First-principles data

1. HfZrS4 (space group P2/m), -2% biaxial strain in the (100) plane: WC hole conductivity effective mass (directional harmonic mean) 0.600 m0
2. WMo3Te8 (space group Pmm2), -1% biaxial strain in the (010) plane: rev-vdW-DF2 first-shell Te bond distance (max.) 2.732 angstrom, strain component in the direction normal to (010) 0.514 %
3. Ge2Bi2Te5 (space group Cm): DFT-PBEsol volume per atom 31.3 Å³ per atom
4. wurtzite cadmium monoxide (space group P63mc): DFT-PBEsol D_calc 6.573 g/cm3, mean NN distance 2.189 angstrom, unit-cell edge length a 3.635 angstrom, length of lattice vector c 5.671 angstrom, average of the 4 shortest interatomic distances from the Cd site 2.195 angstrom [measured: CdO (rock-salt, Fm-3m): density = 8.15 g/cm³]
5. RuFe2Pt (space group P4/mmm), +1.6% uniaxial strain along [110], other dimensions held: DFT-PBEsol theoretical bandgap 0.00 eV
6. Bi2WO6 (space group Aea2), -0.8% uniaxial strain along [001]: SevenNet-0 (machine-learned potential) energy relative to the unstrained structure 0.360 meV/atom, uniaxial stress (tension positive) -1.009 GPa
7. Ba3WS6 (space group Fm-3m), at 4.5 GPa: B3LYP theoretical bandgap 1.05 eV
8. Rb2CdSnIBr5 (space group Pmmm): DFT-PBE (remark: doubtful: it includes the strain energy of another functional's geometry) formation enthalpy -1.22 eV/atom
9. WMo2N3 (space group P-6m2), -1% biaxial strain in the (11-20) plane: PET-OMat-S (machine-learned potential) volume per atom 10.0 Å³ per atom
10. Bi2S3 (bismuth sulphide) (space group Pnma), +1% uniaxial strain along [010]: PBE+D3(BJ) first-shell Bi bond distance (max.) 3.246 angstrom, strain averaged over the two transverse directions -0.302 %
11. Sc2InAlN4 (space group R3m), R3m order with 30% unlike pairs: DFT-PBE formation enthalpy -1.29 eV/atom
12. NbTiAl10 (space group P312): DFT-PBE volume per atom 16.3 Å³ per atom
13. MnGaS2I (space group P2/m): PET-OMat-S (machine-learned potential) formation enthalpy -0.32 eV/atom
14. CaBaZr2O6 (space group P4/mmm): DFT (LDA) formation enthalpy -3.71 eV/atom
15. B1 germanium carbide: PET-MAD-S 1.6 (machine-learned potential) total energy with respect to the R3m structure 914.1 meV/atom
16. Cd3HgZn2Te6 (space group P3m1), at 1.5 GPa: PET-MAD-S 1.6 (machine-learned potential) volume per atom 31.9 Å³ per atom
17. NiSi2 (space group Fm-3m): DFT-PBE volume per atom 13.4 Å³ per atom [measured: volume = 13.17 Å³/atom (diffraction)]
18. wurtzite MgO (space group P63mc), -3% biaxial strain in the (11-20) plane: WC theoretical bandgap 3.38 eV [measured: unstrained MgO (Fm-3m): band gap = 7.7 eV (direct, optical)]
19. Na2ZnS2 (space group Ibam): DFT (LDA) formation enthalpy -1.11 eV/atom
20. ZrSnHf2Si4O16 (space group Immm), -1.2% biaxial strain in the (001) plane: r2SCAN+D3(BJ)-ATM CBM effective mass 0.77 m0
21. MgCd2ZnO4 (space group P3m1), -1.5% biaxial strain in the (11-20) plane: DFT-PBE CBM effective mass 0.12 m0
22. 2H-SiC (space group P63mc): PET-OMAD-S (machine-learned potential) formation enthalpy -0.27 eV/atom [measured: SiC (β, cubic, F-43m): formation enthalpy = -65.3 kJ/mol (298 K)]
23. BaNiS2 (space group P4/nmm): vdW-DF2 (remark: doubtful) near-Fermi-level density of states (DOS, window half-width ≈ 0.2 eV) 0.627 states/eV per atom
24. Ge3C (space group Cm): PET-OMAD-S (machine-learned potential) (remark: without LO-TO splitting) highest Γ-point phonon frequency 618 cm^-1